Computed values

r²SCAN predicts that CsBaBi2Nb3O12 (R32) has a bulk modulus K of 40 GPa. r²SCAN gives Al32O45 (R32) a density of 3.88 g/cm^3, an energy above the lowest-energy combination of other phases of 47 meV atom⁻¹, an atomization energy per atom of 6.33 eV atom⁻¹ and a Fermi-level density of states of 0.01 per eV per atom. r²SCAN gives Ba4Ti2Nb4O13 (Fmm2) a G of 80 GPa and a Young modulus of 202 GPa. r²SCAN gives CsCl-type CaPd a computed electronic band gap of 0.0 eV. GGA-PBEsol gives CuZnP (F-43m) a volume per atom of 15 Å^3/atom. r²SCAN gives a (20-1)-oriented surface of Sc2SiO5 (C2/c) a surface energy per unit area of 1.1 J/m^2. r²SCAN gives a (0001)-oriented surface of LiPt5Cu3 (P-31m) a surface energy per unit area of 1.5 J/m^2. r2SCAN+rVV10 predicts that Al5Sb3Te3 (I212121) has a volume per atom of 30 Å^3/atom. r²SCAN gives Ni5Zn4Ge2 (Immm) a bulk modulus K of 154 GPa. GGA-PBEsol predicts that BaCoGa6 (P4/mmm) has a bulk modulus K of 75 GPa. r²SCAN predicts that a (010)-oriented surface of MoGaAl (Cmcm) has an E_vac − EF of 4.4 eV. HSE06 without dispersion (on r2SCAN+U+rVV10's structures) predicts that pyrochroite Mn(OH)2 (P-3m1) (scheme: MBD-FI, parts: layers) has an exfoliation energy per unit area from dispersion-uncorrected HSE06 of 9.6 meV Å⁻². r2SCAN+U gives VF2 (I4/m) a total magnetic moment per atom of 0.0 μB per atom. r2SCAN+D4 gives GeSi4H2 (P-3m1) a bulk modulus K of 35 GPa. r²SCAN predicts that Yb2CrO6 (C2/c) has an E_f of -2.7 eV atom⁻¹. r²SCAN predicts that a (111)-oriented surface of pyrochlore La2Zr2O7 has a surface energy per unit area of 1.1 J/m^2. HSEsol predicts that Ag15PbZnGa8Al7Se32 (P-4) has an E_f of -0.6 eV atom⁻¹. r2SCAN+U gives ScIrMo2O8 (Immm) a density of 6.82 g/cm^3. r²SCAN gives BiAlF6 (R-3) a total magnetic moment per atom of 0.0 μB per atom. r2SCAN+D4 gives a (0001)-oriented surface of ikunolite (Bi4S3) a surface energy per unit area of 0.2 J/m^2. r²SCAN gives Lu5CdSc5SiO18 (Pc) a total magnetic moment per atom of 0.0 μB per atom. r²SCAN gives NaSr4O4F (I4/m) an energy above the lowest-energy combination of other phases of 49 meV atom⁻¹. HSE gives Zn2InCl5 (Fd-3m) a computed Eg^dir of 4.12 eV and a computed band gap in the presence of spin-orbit coupling of 4.09 eV. r²SCAN gives HfMnAs (Pnma) a maximum local moment m_max of 2.92 μ_B, a Js of 0.00 T, a modulus of the electron spin polarization P(EF) of 0.00 % and an E(lowest non-FM order) − E(FM) of -15 meV per magnetic atom. r2SCAN+U gives CaNiO3 (P6322) an elongation of the Wulff shape of 2.12, a flatness of the Wulff construction of 1, a Wulff area fraction of the main facet family of 69 %, a Wulff-averaged surface energy of 1.04 J/m^2, a nanoparticle formation energy (size 5 nm) of -1.731 eV atom⁻¹ and a particle sphericity from the Wulff construction of 0.86. r²SCAN gives Ta2Co3Si (P63/mmc) a majority-minus-minority spin polarisation of the current of -18 %, a smallest principal plasma frequency of 2.84 eV, a largest principal plasma frequency of 3.07 eV, a bulk resistivity times mean free path, ρ0λ of 13.7 10⁻¹⁶ Ω m², a resistivity times electron mean free path along the axis where the product is smallest of 12.5 10⁻¹⁶ Ω m² and a ρ0λ along the worst transport axis of 14.4 10⁻¹⁶ Ω m². r²SCAN gives a (100)-oriented surface of CaZrSb2 (Fd-3m) an E_vac − EF of 4.2 eV. HSE predicts that Ba3Zr2S7 (Cmcm) has a computed Eg^dir of 1.76 eV. In experiments on Ba3Zr2S7 (P42/mnm), the band gap is 1.28 eV (single crystal, 295 K, photoluminescence peak). r²SCAN predicts that NiCu2In6 (P-3m1) has a total magnetic moment per atom of 0.0 μB per atom. r²SCAN gives a (001)-oriented surface of scheelite-type LaAsO4 an ionization energy of 7.2 eV. r²SCAN gives BaMg2Bi2 (P-3m1) a density of 5.85 g/cm^3, an energy above the lowest-energy combination of other phases of -101 meV atom⁻¹ and an atomization energy per atom of 2.80 eV atom⁻¹. As measured, it has a density of 5.95 g/cm³ (Al2CaSi2 type, X-ray density). HSE gives Ba4CrGeS8 (Pmc21) a computed Eg^dir of 1.97 eV and a computed band gap in the presence of spin-orbit coupling of 1.97 eV.